Calculated properties

La₂YLuO₆ (Cm) by PBE0@PBE -> theoretical smallest direct gap 6.713 eV
GdPt3, (111) film, about 9 Å thick, with Sc for the outermost Gd by DFT-r2SCAN -> work function 4.85 eV
SnSi₃CGe₃ (Cm) by PET-MAD-S 1.6 (machine-learned potential) -> elastic Debye temperature 428.8 K
Hf2CSn MAX phase (P63/mmc), neutral C vacancy, 32-atom cell, from the pure elements by MACE-MPA-0 (machine-learned potential) -> formation energy 3.30 eV
CoNiAlIn (I4/mmm) by DFT-r2SCAN (remark: doubtful: it includes the strain energy of another functional's geometry) -> energy of mixing from CoNiIn2 and CoNiAl2 in the P4/mmm structure 78.70 meV/atom
TiSnSe₄ (P3m1), vanadium-for-Ti substitution, 1/4 substitution by PBE+D3(BJ) -> lattice constant a 3.671 Å, lattice constant c 11.99 Å, mean distance from the doped site to its 6 nearest neighbours 2.557 Å, change in volume per atom -0.905 %
Cd₃S₂Se(010) surface (Imm2), slab thickness = 12.6 Å by DFT-PBEsol -> theoretical band gap 1.21 eV
orthorhombic FeB₄(001) surface, slab thickness = 6.0 Å by DFT (LDA) (remark: doubtful) -> density of states within about 0.2 eV of the Fermi level 0.481 states/eV per atom
Ti2CN (R-3m), (10-10) surface, 3.5 Å film by DFT-PBE (remark: doubtful: it includes the strain energy of another functional's geometry) -> surface energy 2.72 J/m2
Mn₃Pt(0001) surface (P6₃/mmc), slab thickness = 8.0 Å by DFT-PBEsol (remark: doubtful) -> mean distance to the nearest neighbour 2.350 Å, distance between the film's outermost nuclei 6.022 Å, shortest distance between two atoms 2.282 Å
marcasite FeTe₂(010) surface (Pnnm), slab thickness = 12.3 Å by PW91 (remark: doubtful: it includes the strain energy of another functional's geometry) -> surface energy 0.99 J/m2
InTiAs₂(11-20) surface (P3m1), slab thickness = 4.2 Å by DFT-PBEsol (remark: doubtful: it includes the strain energy of another functional's geometry) -> surface energy 0.47 J/m2
InGaSb2 (P1), neutral Ga-on-Sb antisite (next to 3 Ga and 1 In), 36-atom cell by DFT-PBEsol -> theoretical gap between filled and empty levels 0.000 eV
AlGaAs2 (P3m1), (11-20) surface, 16.0 Å film by DFT (LDA) -> theoretical band gap 1.02 eV
YAuPb (F-43m), (110) surface, 7.1 Å film by revPBE -> density of states within about 0.2 eV of the Fermi level 0.930 states/eV per atom
SnSi₃O₈ (C2/m), neutral Si-site vacancy (VSi) (site 2 of 2), 48-atom supercell, elemental reference states by DFT-r2SCAN -> formation energy 14.65 eV
Ge₂Si₃ (Cm), P-for-Si substitution (PSi) (site 4 of 6), 1/18 substitution by DFT (LDA) (remark: doubtful: it includes the strain energy of another functional's geometry) -> substitution energy 0.26 eV
cassiterite (SnO₂), (001) facet, slab thickness = 8.0 Å by PBE0@PBE -> theoretical band gap 2.89 eV [experiment: bulk SnO2 (P42/mnm): band gap = 3.6 eV (300 K, optical)]
InGaAlAs3 (P3m1) by DFT (LDA) -> lowest optical phonon at the zone centre (negative if imaginary) 44.56 cm⁻¹
galena (PbS) (Fm-3m) by DFT-PBE -> lattice constant a 6.012 Å, density 7.312 g/cm³, mean distance to the nearest neighbour 3.006 Å, mean distance from S to its 6 nearest neighbours 3.006 Å [experiment: a = 5.936 Å (galena), density = 7.5 g/cm³ (cubic)]
TiMoN₂ (C2/m), vanadium-for-Mo substitution (site 3 of 3), 1/8 substitution by DFT-PBEsol -> density of states within about 0.4 eV of the Fermi level 0.382 states/eV per atom
In4AlGaP6 (P1) by PET-OMAD-S (machine-learned potential) -> shear modulus (Hill average) 33.12 GPa, Young's modulus (Hill average) 85.77 GPa, highest zone-centre vibration of the computed cell 412.7 cm⁻¹, energy of mixing from In2GaP3 and In2AlP3 in the Cm structure 0.453 meV/atom, Poisson's ratio (Hill average) 0.295, Vickers hardness (empirical estimate) 5.002 GPa
NaLaHfZrO₆ (I-4) by DFT-r2SCAN (remark: doubtful) -> electron effective mass 1.27 m_e
Ga₃NPAs (P3m1), S-for-P substitution (SP), 1/4 substitution by DFT-PBE -> substitution energy -0.34 eV
WMoC (P21212), P substituting for C (next to 2 Mo and 4 W), 12.5% P by DFT-PBEsol (remark: doubtful: the average over energy may be far from the value at the Fermi level itself, and can even change the other way) -> density of states within about 0.4 eV of the Fermi level 0.553 states/eV per atom
TaMoO₄ (P-6m2), Ga-for-Mo substitution (GaMo), 1/4 substitution by DFT-PBE (remark: doubtful) -> density of states within about 0.4 eV of the Fermi level 0.483 states/eV per atom
Cd₂Zn₃O₅ (Cm) by PBE+D3(BJ) -> volume 13.8 Å³/atom
Sc₂InAl₂N₅ (R3m), neutral In-site vacancy (VIn), 40-atom supercell by PBE0 (remark: doubtful: the moment doesn't fit the electron count, so bands are partly filled on this k-mesh) -> theoretical widest gap near the Fermi level 1.974 eV, theoretical gap between filled and empty levels 0.000 eV, net spin moment of the cell 1.75 μB, largest spin moment on one atom 0.308 μB
reidite (ZrSiO₄) (I4₁/a) by HSE06@PBE -> theoretical widest gap near the Fermi level 6.434 eV, theoretical gap between filled and empty levels 6.434 eV [experiment: ZrSiO4 (phase not stated): band gap = 6.5 eV]
CsRbTl₂Cl₆ (F-43m) by DFT-r2SCAN (remark: doubtful: the cell and its end members may not have kept one structure) -> energy of mixing from CsTlCl3 and RbTlCl3 in the Fm-3m structure 0.169 meV/atom
Ga₂Al₂N₃P(11-20) surface (P3m1), slab thickness = 6.6 Å by DFT-PBE -> surface energy 0.80 J/m2
WMo₃SeS₅Te₂ (Pm) by DFT (LDA) (remark: doubtful: it includes the strain energy of another functional's geometry) -> formation energy -0.81 eV/atom